Calculated properties

## rhombohedral KCoS2 (R-3m)
DFT (PBE) results
net magnetic moment: 0.00 μB/atom

## trigonal PtTe (P-3m1)
r²SCAN+rVV10 results
net magnetic moment: 0.00 μB/atom

## monoclinic TcP2O7 (P21)
DFT (r2SCAN) results
net magnetic moment: 0.00 μB/atom

## FeAlO3 (R32)
r²SCAN+U results
net magnetic moment: 0.00 μB/atom
experiment: FeAlO3 (orthorhombic, Pna21): saturation moment per atom = 0.08 μB (powder, approximate, spontaneous magnetization per Fe)

## orthorhombic ThCoH3 (Cmcm)
DFT (PBEsol) results
net magnetic moment: 0.00 μB/atom

## monoclinic K3Mn2Si2O8 (C2)
DFT (PBE) results
net magnetic moment: 0.00 μB/atom

## trigonal Cs3Lu2Cl9 (P-3m1)
DFT (r2SCAN) results
net magnetic moment: 0.00 μB/atom

## Tb4Nb2O11 (Cm)
DFT (PBE) results
remark: 4f moments left out
net magnetic moment: 0.00 μB/atom

## orthorhombic Mo7O(P2O7)6 (Amm2)
r²SCAN+U results
remark: the magnetic order is undecided
net magnetic moment: 0.23 μB/atom

## Cs3Sc3Mo2S10 (C2/m)
r²SCAN+rVV10 results
net magnetic moment: 0.00 μB/atom

## BaTiSe3 (P63/mmc)
DFT (r2SCAN) results
net magnetic moment: 0.00 μB/atom

## orthorhombic Li3Mg2OsO6 (Fddd)
DFT (r2SCAN) results
net magnetic moment: 0.00 μB/atom

## monoclinic Y(OH)F2·H2O (P21/c)
r²SCAN+rVV10 results
net magnetic moment: 0.00 μB/atom

## trigonal BaAg2Se2 (P-3m1)
HSEsol results
net magnetic moment: 0.00 μB/atom

## CuMg2Mn3O8 (C2/m)
DFT (r2SCAN) results
net magnetic moment: 0.00 μB/atom

## A15 Mo3Sn (Pm-3n)
DFT (PBE) results
net magnetic moment: 0.00 μB/atom

## BiTh3Se4Cl (Pm)
HSEsol results
net magnetic moment: 0.00 μB/atom

## monoclinic TiAs2Se5 (C2)
vdW-DF-cx results
net magnetic moment: 0.00 μB/atom

## CeCo3B2 (P6/mmm)
DFT (PBE) results
net magnetic moment: 0.00 μB/atom

## rhombohedral NiMnCr2O6 (R3)
DFT (r2SCAN) results
remark: the magnetic order is undecided
net magnetic moment: 0.00 μB/atom

## eta-Ti3N2
DFT (r2SCAN) results
net magnetic moment: 0.00 μB/atom

## SrBCBr (Cmce)
DFT (r2SCAN) results
net magnetic moment: 0.00 μB/atom

## orthorhombic perovskite CuSeO3
r²SCAN+rVV10 results
net magnetic moment: 0.20 μB/atom
experiment: saturation moment per atom = 0.14 μB (powder, magnetometry)

## rhombohedral MgV2H6 (R-3m)
DFT (r2SCAN) results
net magnetic moment: 0.00 μB/atom

## orthorhombic KSc2F7 (Cmmm)
DFT (r2SCAN) results
net magnetic moment: 0.00 μB/atom

## tetragonal Eu2CoO4 (I4/mmm)
r²SCAN+rVV10 results
net magnetic moment: 1.86 μB/atom

## cubic MnH2 (Fm-3m)
DFT (r2SCAN) results
net magnetic moment: 1.00 μB/atom

## rhombohedral K2Au3Tl (R-3m)
DFT (PBE) results
net magnetic moment: 0.00 μB/atom

## orthorhombic Cu3AsSe4 (Pmn21)
DFT (r2SCAN) results
net magnetic moment: 0.00 μB/atom

## KInSe2 (R-3m)
DFT (r2SCAN) results
net magnetic moment: 0.00 μB/atom

## TiMn6Ga2Ge4 (P6/mmm)
DFT (r2SCAN) results
net magnetic moment: 0.96 μB/atom

## tetragonal V3O2F4 (P42/mnm)
DFT (r2SCAN) results
net magnetic moment: 0.00 μB/atom